First-principles data

ordered CdS₀.₂₅Se₀.₅Te₀.₂₅ (Pm) by PBEsol -> volume 28.6 Å³/atom
Ge₃Pd₃PtSi (Pm) by PBE -> ρ_calc 9.687 g/cm^3, average nearest-neighbour interatomic distance 2.499 angstrom, a 5.790 angstrom, b lattice parameter 3.603 angstrom, lattice constant c 6.247 angstrom, angle β between the conventional lattice vectors a and c 90.03 degrees
ordered Ta₀.₅Nb₀.₅Ge₂ (P2) by PET-MAD-S 1.6 (machine-learned potential) -> frequency of the lowest Γ-point optical mode (negative values denote imaginary frequencies) 97.82 cm^-1
F₄Pb (I4/mmm) by PBE+D3(BJ) -> static εr 10.1
CaCu5-type Cu₅Sr (P6/mmm), (0001) biaxial strain, ε = +3% by PET-OMat-S (machine-learned potential) -> volume 16.6 Å³/atom; vs experiment: unstrained Cu5Sr (P6/mmm): volume 16.21 Å³/atom (diffraction)
Ba₂O₆SnTi (P4/mmm), (110) biaxial strain, ε = -2% by PBE (remark: doubtful) -> conduction-band effective mass 0.70 m_e
rock-salt CaSe (Fm-3m), +1.2% uniaxial strain along [111] by PET-MAD-S 1.6 (machine-learned potential) -> volume 26.4 Å³/atom
AuCdSn₂ (P3̄m1) by PBE -> volume 26.1 Å³/atom
ordered In₀.₇₅Ga₀.₂₅Se₀.₇₅S₀.₂₅ (P3m1) by r2SCAN+D3(BJ) -> hole eff. mass (directional harmonic avg.) 0.237 m_e
LaNbO₆Pb₂ (P4/mmm) by LAK (remark: doubtful: it includes the strain energy of another functional's geometry) -> formation energy per atom -2.17 eV/atom
ordered Ga₀.₇₅Al₀.₂₅N (P3m1), (101̄0) biaxial strain, ε = -0.5% by BLYP+D3 (remark: doubtful: it includes the strain energy of another functional's geometry) -> total energy per atom referenced to zero strain 4.337 meV/atom
Na₉Si₄ (Cmcm) by r²SCAN -> ρ_calc 1.736 g/cm^3, average nearest-neighbour interatomic distance 2.841 angstrom, a 5.117 angstrom, b lattice parameter 8.862 angstrom, lattice constant c 26.94 angstrom, mean first-shell distance at the Si site 2.956 angstrom
ordered ZnSn₀.₅Ge₀.₅O₃ (R3) by LDA -> a 5.101 angstrom, lattice constant c 13.63 angstrom, ρ_calc 6.778 g/cm^3, average nearest-neighbour interatomic distance 1.932 angstrom
WSe2, sheet, +1% biaxial strain in its plane by HSE06 -> computed minimum vertical band gap 2.029 eV
cubic BaCl₂ (Fm3̄m), uniaxially strained by +0.5% along [001] by PBEsol -> volume 31.7 Å³/atom; vs experiment: unstrained BaCl2 (Fm-3m): volume 32.95 Å³/atom (diffraction)
Na₂O (Fm3̄m), uniaxially strained by +1.2% along [111] by GW (G₀W₀@PBE) -> computed VBM–CBM gap 3.44 eV
Se (P3₁21), (0001) biaxial strain, ε = +1.5% by PBEsol+D3(BJ) -> volume 22.7 Å³/atom; vs experiment: unstrained Se (P3121): volume 26.10 Å³/atom (diffraction)
AgAlPtRu₂ (I4mm), uniaxially strained by +4.5% along [110], zero transverse strain by PBEsol -> average nearest-neighbour interatomic distance 2.608 angstrom, min. Pt–1NN distance 2.688 angstrom, longest Pt bond length in the first coordination shell 2.928 angstrom
BaO₂SSn (P4/mmm), under 5 GPa by PBE -> volume change -5.074 %
SnTe₃Tl₂ (C2/m) by LDA (remark: without LO-TO splitting) -> highest phonon wavenumber at q = 0 (without LO–TO splitting) 195 cm^-1
IrMoO₅ (Amm2), (001) biaxial strain, ε = -1.2% by LDA -> DOS near EF (about ±0.2 eV) 0.256 states/eV per atom, total energy per atom referenced to zero strain 7.259 meV/atom, avg. in-plane stress (+ = tension) -7.910 GPa
NaLiV4O10 (Pm) by PBE+U -> maximum local spin moment 1.020 Bohr magnetons
BeGeSb₂ (R3m) by PBE -> formation energy per atom 0.09 eV/atom
AsSbSe₂Te (R3m) by PBE+D3(BJ) -> formation energy per atom -0.12 eV/atom
GeSc2Te4 (Cccm) by TPSS (remark: doubtful: it includes the strain energy of another functional's geometry) -> formation energy per atom -0.85 eV/atom
TaNbMn2Ru4 (R-3m) by PBEsol -> DOS near EF (about ±0.2 eV) 0.754 states/eV per atom, spin polarisation of the electronic states near the Fermi level 71.01 %, maximum local spin moment 3.467 Bohr magnetons
ScCl3, sheet by HSEsol -> computed VBM–CBM gap 5.46 eV
Lu₃NbO₇ (Cmmm) by r²SCAN (remark: doubtful) -> conduction-band effective mass 0.92 m_e
MnO₄PTl (P2₁/c) by PBE+U -> formation energy per atom -2.30 eV/atom
Ta3IrO8 (P2/m) by PET-OMat-S (machine-learned potential) -> arithmetic mean of the Voigt and Reuss shear moduli 77.07 GPa, E_Hill 208.2 GPa, ν (Hill average) 0.351, polycrystalline longitudinal elastic wave velocity vl 5.771 km/s, polycrystalline transverse sound velocity 2.766 km/s, Debye temperature (elastic) 406.1 K
AgHf₂InO₆ (P4/mmm) by SCAN (remark: doubtful) -> DOS near EF (about ±0.2 eV) 0.067 states/eV per atom
MoNbS₄, 2D slab, under an in-plane biaxial strain of +2% by PBE -> average nearest-neighbour interatomic distance 2.445 angstrom, out-of-plane distance between the outermost atoms 3.081 angstrom, min. Nb–1NN distance 2.471 angstrom, longest Nb bond length in the first coordination shell 2.498 angstrom